## monoclinic RuPSe [P2₁/c], under biaxial strain of +2.25% in the (001) plane
MN12-SX results
computed direct band gap: 1.508 eV

## tetragonal AlB₃N₄ [P-4m2], under 6 GPa
DFT-HSE06 results
computed direct band gap: 4.919 eV

## tetragonal Zn₂La₂AsSbO₂ [P4mm], under biaxial strain of +1.6% in the (001) plane
r²SCANh results
computed direct band gap: 0.944 eV

## tetragonal MoBaO₄ [I4₁/amd]
DFT-HSE06 results
computed direct band gap: 5.399 eV
experimental value: MoBaO4 (scheelite, I41/a): optical gap 4.47 eV (powder, ball-milled 30 min at 850 rpm, crystallite size 27 nm, UV-Vis absorption)

## 15R-SiC [R3m], +0.8% biaxial strain in the (11-20) plane
vdW-DF3-opt2 results
computed direct band gap: 3.214 eV
experimental value: unstrained SiC (cubic, F-43m): smallest direct gap 6.0 eV (300 K)

## orthorhombic GaSc₂N₃ [Immm]
LAK results
computed direct band gap: 2.322 eV

## Sr2CuInO3S [P4/nmm], -0.8% biaxial strain in the (001) plane
DFT-HSE06 results
computed direct band gap: 2.026 eV
energy relative to the unstrained structure: 1.240 meV/atom
half-trace of the in-plane stress tensor (compression negative): -1.545 GPa
experimental value: unstrained Sr2CuInO3S (P4/nmm): band gap 2.29 eV (powder, diffuse reflectance)

## tetragonal ScSr₂O₃H [I4mm], lattice fixed to that of Sr₂AlO₃H
DFT-HSE06 results
computed direct band gap: 5.740 eV

## LaOBr [P4/nmm]
M06-2X results
computed direct band gap: 8.021 eV
experimental value: optical gap 5.35 eV (powder, diffuse reflectance edge)

## monoclinic Ga₅InTe₃Se₃ [Cm]
HSE06+D3(BJ) results
computed direct band gap: 1.608 eV
directional harmonic mean hole mass ⟨1/mh*⟩⁻¹: 0.376 m_0
isotropic shear modulus μ (Hill approximation): 19.36 GPa
E_VRH: 47.98 GPa
isotropic Poisson ratio (VRH): 0.239

## orthorhombic ordered CdS₀.₆Se₀.₂Te₀.₂ [Imm2]
DFT-PBEsol results
computed direct band gap: 0.446 eV

## hexagonal LiKS [P6₃/mmc]
HSE03 results
computed direct band gap: 3.564 eV

## monoclinic WMo₂Se₆ [Cm], under 1 GPa
AK13 results
computed direct band gap: 1.245 eV

## trigonal ordered Ba₀.₅Sr₀.₅CaOSe [P3m1]
DFT-HSE06 results
computed direct band gap: 3.625 eV

## alpha-N [Pa-3]
HSE06+D3 results
computed direct band gap: 9.606 eV
energy relative to the Immm phase: -3.99 meV/atom
experimental value: N2 (Pa-3): optical gap 8.5 eV (film, 6 K, VUV absorption)

## rhombohedral LaKTe₂ [R-3m]
DD-RSH-CAM results
computed direct band gap: 3.231 eV

## orthorhombic ordered Mg₀.₂Hg₀.₄Zn₀.₄Te [Imm2]
DFT (LDA) results
computed direct band gap: 0.457 eV

## orthorhombic ScLu₃S₃O₄ [Amm2]
rev-vdW-DF2 results
computed direct band gap: 1.877 eV

## monoclinic V₂CaO₆ [C2/m], -4.5% (001) biaxial strain, out-of-plane dimension fixed
RS-DDH results
computed direct band gap: 5.385 eV

## GeBiTe3 [R-3], +3% uniaxial strain along [1-100]
DD-r²SCANH results
computed direct band gap: 0.764 eV

## monoclinic ordered Cu₂Sn₀.₅Si₀.₅S₃ [Cm], under biaxial strain of -3.6% in the (001) plane
DFT-r2SCAN results
computed direct band gap: 0.569 eV
experimental value: unstrained Cu2Sn0.5Si0.5S3 (alloy, Cc): band gap 1.4 eV

## trigonal AlAgSe₂ [P3m1], -1.5% (0001) biaxial strain, out-of-plane dimension fixed
PBEsol+D3(BJ) results
computed direct band gap: 0.915 eV
experimental value: unstrained AlAgSe2 (chalcopyrite, I-42d): band gap 2.55 eV

## rhombohedral AlB₄N₄P [R3m], +3.6% [11-20]/[1-100] shear strain
HISS results
remark: doubtful
computed direct band gap: 2.690 eV

## orthorhombic CuLaBaS₂Se [Cmcm]
DD-PBE0 results
computed direct band gap: 2.519 eV

## trigonal HgCd₅STe₅ [P3m1]
DD-RSH-CAM results
computed direct band gap: 1.050 eV

## Sr4SbTe2Cl [I4/mmm], -1.2% biaxial strain in the (100) plane
DFT (LDA) results
computed direct band gap: 0.965 eV

## tetragonal ordered Cs₀.₅Rb₀.₅CaSb [P4mm]
DFT-HSE06 results
computed direct band gap: 2.302 eV

## monoclinic SnBrI₃ [P2₁], under 2 GPa
HSE06+D3(BJ) results
remark: doubtful
computed direct band gap: 2.357 eV

## monoclinic B₈P₃As₄Sb [Pm]
evGW0@r²SCAN results
computed direct band gap: 1.538 eV

## Cs4RbCuO2Te [P4/mmm], +2.25% shear strain between [110] and [001]
HISS results
computed direct band gap: 2.472 eV
energy relative to the unstrained structure: 0.324 meV/atom
shear stress component: 0.127 GPa

## chalcopyrite InAgSe₂ [I-42d], under biaxial strain of +1% in the (110) plane
r²SCANh results
computed direct band gap: 0.980 eV
energy relative to the unstrained structure: 1.273 meV/atom
half-trace of the in-plane stress tensor (compression negative): 0.732 GPa
experimental value: unstrained InAgSe2 (chalcopyrite, I-42d): band gap 1.22 eV (13 K, optical absorption)

## trigonal SnSrF₆ [P312], +5.4% [11-20]/[1-100] shear strain
DFT-HSE06 results
computed direct band gap: 8.045 eV